Simulation summary

orthorhombic CuGaSeTe (space group No. 24), (100) biaxial strain, ε∥ = +2.4%, ε⊥ = 0 by DFT (PBEsol) (remark: without LO-TO splitting) → highest Γ-point phonon frequency 206 cm^-1
cubic Rh2TiZn (space group No. 225) by WC → electronic density of states near the Fermi level (within about 0.2 eV) 0.163 states/eV per atom, mean carrier speed at the Fermi energy 4.477 10⁵ m/s
monoclinic FO2Sb (space group No. 9) by r²SCAN+D3(BJ) → lowest q = 0 optical phonon frequency ν_opt (minus sign if imaginary) 174.4 cm^-1
TaMo4 (space group I4/m), +3.6% biaxial strain in the (001) plane by EAM (force field) (remark: without LO-TO splitting) → highest Γ-point phonon frequency 219 cm^-1
trigonal Hf2N3Y (space group No. 164), uniaxial strain ∥ [0001]: -1% by SevenNet-0 (machine-learned potential) → volume 12.5 A^3/atom
trigonal Mo2Zn (space group No. 164) by DFT (PBEsol) → elastic stiffness constant C13 132.2 GPa, elastic stiffness constant C33 380.7 GPa, elastic stiffness constant C44 59.26 GPa, direction-averaged Drude plasma frequency 5.160 eV, intraband plasma energy for polarisation parallel to the basal plane 5.383 eV, intraband plasma energy for polarisation parallel to the c axis 4.683 eV
rhombohedral InPd5 (space group No. 155) by r²SCAN+SOC → volume 15.6 A^3/atom
MgHg4Se2Te3 (space group R3m) by MACE-MPA-0 (machine-learned potential) → elastic stiffness constant C44 11.18 GPa, Poisson's ratio νH in the Hill approximation 0.334, polycrystalline P-wave velocity 2.871 km s⁻¹, polycrystalline transverse sound velocity 1.433 km s⁻¹, elastic Debye temperature θD 147.4 K
ZrTa3Si2 (space group Fmm2) by PET-OMat-S (machine-learned potential) → volume 16.9 A^3/atom
monoclinic BrClH2Na4O2 (space group No. 6), uniaxial strain ∥ [010]: -3% by DFT (r2SCAN) → volume 15.7 A^3/atom
Pb2SeTe (space group P3m1), at 0.5 GPa by HISS → calculated minimum direct energy gap 1.344 eV; vs expt.: PbSe0.5Te0.5 (alloy, Fm-3m) at ambient pressure: band gap = 0.3 eV (300 K, optical gap)
MgTaN2 (space group I41/amd) by r²SCAN+rVV10 → electronic density of states near the Fermi level (within about 0.2 eV) 0.201 states/eV per atom
PoSe2 (space group C2/m) by DFT (LDA) → calculated band gap 0.50 eV
PbCdSnS3 (space group P3m1), +1.5% biaxial strain in the (0001) plane by vdW-DF3-opt1 → volume 23.5 A^3/atom
orthorhombic AlGaN3Sc (space group No. 44), biaxial ε∥ = -2%, (001) plane by MACE-MPA-0 (machine-learned potential) → volume 9.7 A^3/atom
orthorhombic OsTi3 (space group No. 71) by PBEsol+DMFT → calculated band gap 0.00 eV